First-principles data

Formula & Symmetry & lab value & Functional & Remark & Computed VBM–CBM gap [eV] \\
\hline
O3 W1 & #14 & O3 W1 (phase not stated): band gap 2.6 eV (direct) & r²SCANh & - & 3.07 \\
In1 Nd1 O3 & #185 & In1 Nd1 O3 (orthorhombic perovskite, Pnma): band gap 4.13 eV (ceramic, diffuse reflectance spectroscopy) & DD-r²SCANH & 4f levels left out & 4.52 \\
CaCdSi & F-43m & - & HSE06 & - & 0.96 \\
O2 Sr1 & #205 & - & r²SCAN+rVV10 & - & 3.64 \\
Li1 Mn1 Na1 Te2 & #156 & - & HSE06 & - & 2.57 \\
Cs1 O2 Pb1 & #5 & - & HSE06 with spin-orbit coupling & - & 2.55 \\
As2 Cs3 In1 & #14 & - & HSE06 & - & 1.29 \\
SrIn2S4 & Fddd & - & HSE06 & - & 3.23 \\
Cu2Mg2Hg3CdGa2Te10 & C2 & - & HSE06 & - & 1.17 \\
Mo1 O6 Sr3 & #14 & - & HSE06 & - & 3.75 \\
GeTeO4 & P21/m & - & HSE06 & - & 4.75 \\
Ge1 Mg6 S6 Se2 & #225 & - & HSE06 & - & 1.88 \\
Mg1 Pb4 Se5 & #79 & - & HSE06 & - & 1.31 \\
As1 Se1 Y1 & #64 & - & HSE06 & - & 0.00 \\
Ba3 O8 Sb2 & #166 & - & r2SCAN & - & 3.63 \\
In2BiP & I-42d & - & r²SCAN+rVV10 & - & 0.00 \\